Task: estimate the WC result for YInGaN3 (space group Imm2).
Answer: computed smallest direct gap 0.633 eV

Task: estimate the r2SCAN+rVV10 result for RbK2Cu3P2 (space group R-3m, no. 166) (uniaxial strain ∥ [11-20]: +2.25%).
Answer: computed smallest direct gap 1.411 eV

When SnO2 (P42/mnm) is measured, the band gap is 3.8 eV (rutile, powder, UV-vis-NIR diffuse reflectance).
Task: estimate the GW (G0W0@HSE06) result for rutile SnO2 (space group P42/mnm).
Answer: computed smallest direct gap 3.491 eV

Q: What does r2SCAN+D3(BJ) give for C7H3ClN2O2 (space group P-1, no. 2) (uniaxial strain ∥ [010]: -1.6%)?
A: The computed smallest direct gap is 2.953 eV.

As measured, HgS (red HgS, P3121) has a band gap of 2.1 eV.
Task: estimate the HISS result for HgS (space group R3m).
Answer: computed smallest direct gap 0.874 eV and hole mass (harmonic mean over directions) 0.209 m_e

Task: estimate the DD-r2SCANH result for Rb2AgLuF6 (space group Fm-3m).
Answer: computed smallest direct gap 7.830 eV and median energy of the optical transitions 19.67 eV

Q: What does HSE06 give for Cs2MgIBr3 (space group Immm, no. 71) (under 1.5 GPa pressure)?
A: The computed smallest direct gap is 4.883 eV and the median energy of the optical transitions is 9.481 eV.

Q: What does HSE06 give for Cu2B2S3Se (space group Pc, no. 7) (uniaxial strain ∥ [100]: +1.5%)?
A: The computed smallest direct gap is 2.629 eV and the median energy of the optical transitions is 6.636 eV.

Task: estimate the r2SCAN result for wurtz-stannite MgCu2SiSe4 ((010) biaxial strain, ε = +1.5%).
Answer: computed smallest direct gap 1.263 eV

Q: What does DD-RSH-CAM give for Li3MoO3H3 (space group R3, no. 146)?
A: The computed smallest direct gap is 5.375 eV.

When BaCu2S2 (α, Pnma) is measured, the band gap is 2.3 eV.
Q: What does GW (G0W0@PBE) give for BaCu2S2 (space group I4/mmm, no. 139)?
A: The computed smallest direct gap is 0.805 eV.

Task: estimate the HSE06 result for KAg2PCl6 (space group R3, no. 146) ((0001) biaxial strain, ε = +2%).
Answer: computed smallest direct gap 3.922 eV, energy relative to the unstrained cell 0.491 meV/atom and mean in-plane stress, positive in tension 0.157 GPa